CuZnO₂ in P3m1, No. 156 was studied in r²SCAN (remark: doubtful), where its density of states within about 0.4 eV of the Fermi energy equals 0.686 states/eV per atom.

Within HSE, the (010) surface plane of SnSi₂Ge₃ in Cm, No. 8 (hydrogen-terminated film, 6.1 Å thick) is found to have a calculated band gap of 2.13 eV.

Within GGA-PBE, Ta3NbO10 in Cm is found to have a calculated max. energy gap near EF of 1.918 eV and a calculated energy separation between the highest filled and lowest empty states of 1.918 eV.

The point defect Sn_Al (10-fold site) in RuCuAl₄ in R3̄m, No. 166 (on 1 of 16 sublattice sites) was studied in GGA-PBE, where its density of states within about 0.4 eV of the Fermi energy equals 0.384 states/eV per atom.

Within GGA-PBE, the (001) surface of TiSe in Pnma (6.2 Å film) is found to have a work function of 3.93 eV.

An atomically thin sheet of ordered Hf₀.₇₅Ti₀.₂₅S₂ in P3̄m1, No. 164 (2 monolayers) was studied in PBE+D3(BJ), where its calculated min. direct gap equals 0.630 eV.

delta-AuSn in P63/mmc was studied in LDA, where its cell volume per atom equals 22.0 A^3/atom. In the lab, AuSn (P63/mmc) shows a volume of 22.35 Å³/atom (diffraction).

The (111) surface plane of cubic palladium diselenide (7.2 Å thin film) was studied in GGA-PBE, where its work function equals 5.42 eV. When PdSe2 (puckered pentagonal layered, Pbca) is measured, the work function is 4.88 eV (film, 20 layers, Kelvin probe force microscopy).

Within PET-OMAD-S (machine-learned potential), the point defect Ag_Cd in cadmium aluminum selenide in I4₁/amd, No. 141 (on 1 of 4 sublattice sites) is found to have a substitution energy E_sub of 1.16 eV.

Within LDA, the (001) surface of lautite (CuAsS) in Pnma (10.9 Å film) is found to have a calculated band gap of 0.00 eV.

Within HSE06@PBE, the (112̄0) surface plane of AlGa₂As₃ in P3m1, No. 156 (10.0 Å thin film) is found to have a calculated band gap of 1.42 eV.

Within revPBE+D3(BJ), a (010) film of Ga3Sn (about 8 Å thick (on the ordered crystal's own axes)) (remark: doubtful) is found to have a density of states within about 0.2 eV of the Fermi energy of 0.242 states/eV per atom.